Q: What does PBEsol give for the (001) surface of ZrS2 (space group P21/c) (6.2 Å film)?
A: The γ_surf is 0.63 J m-2.

Q: What does r2SCAN give for the (001) surface of CsI3 (space group Pnma) (15.1 Å film)?
A: The valence band maximum below the vacuum level is 6.22 eV.

Q: What does SCAN give for Cd2HgSTe2 (space group Imm2) (remark: doubtful: the gap is so narrow that the bands may be inverted)?
A: The mh* (harmonic average over directions) is 0.076 mₑ.

Q: What does PBE give for Sc2TaNbO8 (space group I-4) (remark: doubtful: the cell and its end members may not have kept one structure)?
A: The ΔE_mix vs. I41/a ScTaO4 and I41/a ScNbO4 is 0.268 meV/atom.

Q: What does PBEsol+SOC give for a NbW(0 1 0) slab (space group Cmmm) (film thickness 11.4 Å)?
A: The work function φ is 4.66 eV.

Task: estimate the PBEsol result for NiAg2Cu3 (space group C2/m).
Answer: minimum nearest-neighbour distance 2.554 Å

Q: What does PBE0@PBE give for a Rb4HCl3(1 1 0) slab (space group P4/mmm) (film thickness 9.7 Å)?
A: The theoretical band gap is 4.46 eV.

Task: estimate the PET-OMat-S (machine-learned potential) result for Sn2Pb6Se5Te2S (space group Pm).
Answer: formation energy -0.48 eV atom⁻¹

Task: estimate the PBEsol result for TiSiN2O (space group Cc).
Answer: highest phonon frequency at q = 0 for the cell used in the calculation 949.2 cm-1

Q: What does PBE0@PBE give for a (110) film of InAs (about 9 Å thick)?
A: The valence band maximum below the vacuum level is 5.60 eV.

Q: What does r²SCAN+rVV10 give for SnPb3O4 (space group I4mm)?
A: The ΔE_mix vs. P4/nmm PbO and P4/nmm SnO is -14.24 meV/atom.

Q: What does PBEsol give for a Te dopant on a Sb site (Te_Sb) (site 3 of 4) in KAlSb4 (space group Pnma) (with 6.25% tellurium)?
A: The cell length a is 10.15 Å, the lattice parameter b is 4.349 Å, the c is 17.66 Å, the avg. dopant–NN distance (3 neighbors) is 2.820 Å and the lattice volume change on a per-atom basis is 0.396 %.

Q: What does PW91 give for VCoSi (space group F-43m)?
A: The V/N is 13.3 Å³ per atom.
Measurements on VCoSi (Pnma) find a volume of 12.23 Å³/atom (293 K, diffraction).

Q: What does MACE-MPA-0 (machine-learned potential) give for MgZn2O3 (space group P3m1)?
A: The formation energy is -1.96 eV atom⁻¹.

Q: What does LDA give for a NaYO2(11-20) slab (space group R-3m) (film thickness 3.4 Å) (remark: doubtful: it includes the strain energy of another functional's geometry)?
A: The γ_surf is 1.28 J m-2.

Q: What does r2SCAN give for a neutral C interstitial in L12 TaIr3 (space group Pm-3m) (32-atom cell)?
A: The near-Fermi-level density of states (DOS, window half-width ≈ 0.4 eV) is 0.372 states/eV per atom.

Q: What does r2SCAN give for the (010) surface of BaSnS2 (space group P21/c) (18.1 Å film)?
A: The valence band maximum below the vacuum level is 4.03 eV.

Task: estimate the PBE result for a VNbO4(1 0 0) slab (space group I-4m2) (film thickness 3.9 Å).
Answer: net magnetization 0.33 μB per atom

Q: What does r²SCAN+rVV10 give for SrCaCd4Sb4 (space group C2/m)?
A: The V/N is 29.3 Å³ per atom.

Task: estimate the LDA result for a P dopant on a S site (P_S) in a sheet of GeS (site fraction 1/16).
Answer: work function φ 4.85 eV

Q: What does r2SCAN give for TiPdGe (space group P-62m)?
A: The cell length a is 6.595 Å and the c is 3.721 Å.
In experiments on TiPdGe (P-62m), a = 6.603, c = 3.7 Å (293 K, diffraction).

Q: What does LDA give for an Al5PAs3Sb(11-20) slab (space group R3m) (film thickness 6.1 Å)?
A: The electron affinity (EA) is 5.12 eV.

Task: estimate the PBE result for a hexagonal CrSi2(0001) slab (film thickness 4.2 Å) (remark: doubtful).
Answer: γ_surf 1.95 J m-2

Task: estimate the HSEsol result for a Sn2GeSi(11-20) slab (space group R3m) (film thickness: 6.4 Å, termination: H).
Answer: theoretical band gap 1.79 eV

Q: What does LDA give for the (110) surface of B2 NiAl (space group Pm-3m) (14.3 Å film) (remark: doubtful: it includes the strain energy of another functional's geometry)?
A: The γ_surf is 2.04 J m-2.

Task: estimate the HSE06@PBE result for a cubic BN(1 1 0) slab (film thickness 14.0 Å).
Answer: electron affinity (EA) 3.62 eV
When BN (cubic, F-43m) is measured, the electron affinity is -0.3 eV.

Q: What does r2SCAN give for a neutral vacant Cu site (Va_Cu) in fluorite-type Al2Cu (space group Fm-3m) (calculated in a cell of 24 atoms)?
A: The near-Fermi-level density of states (DOS, window half-width ≈ 0.4 eV) is 0.279 states/eV per atom.

Task: estimate the RPBE result for H4MnO2Br2 (space group C2/m).
Answer: net magnetization 0.56 μB per atom

Q: What does PET-OMat-S (machine-learned potential) give for the (100) surface of TiCuAl4 (space group P4/nmm) (6.0 Å film)?
A: The γ_surf is 1.05 J m-2.

Task: estimate the PET-MAD-S 1.6+D3(BJ) (machine-learned potential) result for Al2B3As5 (space group Cm).
Answer: V/N 16.8 Å³ per atom

Q: What does PBEsol give for a MgZnTe2(11-20) slab (space group R3m) (film thickness 6.6 Å)?
A: The γ_surf is 0.35 J m-2.

Q: What does MACE-MPA-0 (machine-learned potential) give for a Zr2O2STe(1 0 0) slab (space group P21) (film thickness 17.4 Å)?
A: The γ_surf is 0.64 J m-2.